Q: What does r2SCAN give for Cu2InAlSe2S2 (space group P1)?
A: The formation energy is -0.7 eV per atom.

Task: estimate the r2SCAN result for the (110) surface of LaFe2AsN (space group Cmcm).
Answer: surface energy per unit area 1.3 J/m^2

Task: estimate the r2SCAN result for rutile SnO2 (space group P42/mnm).
Answer: V/N 12 A^3/atom
When SnO2 (P42/mnm) is measured, the volume is 11.91 Å³/atom (diffraction).

Q: What does the study of a defect (r2SCAN+rVV10, against HSE06's band edges) give for Ag at an interstitial site (Ag_i) in MgHg2Te3 (space group Cc, no. 9)?
A: The ΔE_f of the defect at midgap under optimal growth conditions for its formation is 0.43 eV and the formation energy of the interstitial with the Fermi level at midgap, referenced to the pure element is 0.43 eV.

Task: estimate the r2SCAN result for Sc2Mg2Ni (space group I4/mmm, no. 139).
Answer: B_0 60 GPa

Task: estimate the r2SCAN+rVV10 result for AgAsF6 (space group R-3, no. 148).
Answer: net magnetic moment μ 0.0 μB/atom

Q: What does r2SCAN+rVV10 give for AgCu2SbSe4 (space group I-42m, no. 121)?
A: The net magnetic moment μ is 0.0 μB/atom.

Q: What does r2SCAN give for the Lu2Ag2Sn (2 2 1) surface (space group P4/mbm, no. 127)?
A: The surface energy per unit area is 1.1 J/m^2.

Task: estimate the a fit to the RPA's screening (on r2SCAN's bands) result for Mo2SeS3 (space group P63/mmc).
Answer: range-separation parameter of the model dielectric function 1.37 Å⁻¹

Task: estimate the r2SCAN result for Ba2Mg5Pb3 (space group Ibam).
Answer: B_0 34 GPa

Q: What does r2SCAN give for LaPdCd2 (space group Cmcm, no. 63)?
A: The computed band gap is 0.0 eV.

Q: What does r2SCAN+rVV10 give for Cu2ZnIn2S5 (space group C2221)?
A: The theoretical density is 4.70 g cm⁻³, the energy relative to competing phases is 3 meV/atom and the cohesive energy per atom is 3.75 eV per atom.

Q: What does PBEsol give for the Zr3Si (2 1 0) surface (space group P42/n, no. 86)?
A: The work function Φ is 3.7 eV.

Task: estimate the r2SCAN result for AlSbO3 (space group R3m).
Answer: shallow-donor binding energy in the hydrogenic effective-mass approximation 28.7 meV, a_B* of a hydrogen-like donor 15.7 Å and static relative permittivity ε_r screening a point charge 15.9

Q: What does r2SCAN give for Sc3In5 (space group Cmmm, no. 65)?
A: The largest local moment is 0.26 Bohr magnetons, the saturation magnetization is 0.00 T, the Fermi-level spin polarization magnitude is 0.00 % and the ferromagnetic stabilization energy relative to the lowest competing magnetic order is -8 meV per magnetic atom.

Q: What does r2SCAN+rVV10 give for the Cr2Rh3 (0 0 1) surface (space group I4/mmm, no. 139)?
A: The work function Φ is 4.7 eV.

Q: What does r2SCAN, against HSE06's band edges give for interstitial H in Ca6Si2O (space group P21/c)?
A: The formation energy of interstitial H⁺ with the Fermi level at the valence band maximum is -0.77 eV.

Task: estimate the r2SCAN result for the (102) surface of ZrPdGa2 (space group Pnma).
Answer: surface energy per unit area 1.7 J/m^2

Task: estimate the r2SCAN result for the Re3Fe (1 1 0) surface (space group I4/mmm, no. 139).
Answer: surface energy per unit area 3.3 J/m^2

Q: What does r2SCAN give for Ca4RhZn (space group F-43m, no. 216)?
A: The modulus of rigidity (G) is 15 GPa and the Young modulus is 39 GPa.

Task: estimate the r2SCAN+U result for CuV2O6 (space group P-1).
Answer: surface V_O formation energy 2.35 eV

Q: What does GW (G0W0 from r2SCAN) give for MgIn2Se2S2 (space group R-3m, no. 166) (start: r²SCAN)?
A: The computed band gap is 2.6 eV.

Q: What does HSE06 give for B-Nb2O5?
A: The computed band gap is 4.1 eV.
Experiment gives Nb2O5 (phase not stated) a band gap of 3.48 eV.

Q: What does r2SCAN give for Pr2ZnBi4 (space group P-4m2, no. 115) (remark: 4f moments left out)?
A: The net magnetic moment μ is 0.0 μB/atom.

Task: estimate the DD-r2SCANH with spin-orbit coupling result for In27AsP26 (space group F-43m, no. 216).
Answer: computed band gap 1.5 eV

Q: What does PBEsol give for the Zr5RuSb2 (1 1 0) surface (space group I4/mcm, no. 140)?
A: The surface energy per unit area is 1.3 J/m^2.

Q: What does r2SCAN give for Sr3BiO6 (space group R-3, no. 148)?
A: The largest local moment is 0.17 Bohr magnetons, the saturation magnetization is 0.07 T, the Fermi-level spin polarization magnitude is 100 % and the ferromagnetic stabilization energy relative to the lowest competing magnetic order is 12 meV per magnetic atom.

Q: What does r2SCAN give for the (10-12) surface of Mn10Pb3Sn3 (space group P-62m)?
A: The work function Φ is 4.1 eV.

Q: What does r2SCAN give for the Nb2Fe3Al (11-21) surface (space group P63/mmc, no. 194)?
A: The surface energy per unit area is 2.6 J/m^2.

Q: What does RPBE against the same mixture relaxed again give for Al5C3N (space group P63mc, no. 186) (compare: mixture)?
A: The ΔE_RPBE vs. competing-phase mixture is 48 meV/atom.

Task: estimate the HSE06 result for MgZrO3 (space group R3c, no. 161) (carriers: electrons).
Answer: smallest principal electron effective mass (HSE06) 1.86 m_0, largest principal electron effective mass (HSE06) 2.33 m_0, assured m*_DOS,e (HSE06) 6.97 m_0, N_v*K* (electrons, HSE06) 6.5, assured electron complexity factor (HSE06) 6.5 and minimum vertical separation between the two lowest conduction bands near the CBM (HSE06) 0.03 eV

Q: What does r2SCAN give for the TlBi2O6 (0001) surface (space group P-31m, no. 162)?
A: The work function Φ is 5.8 eV.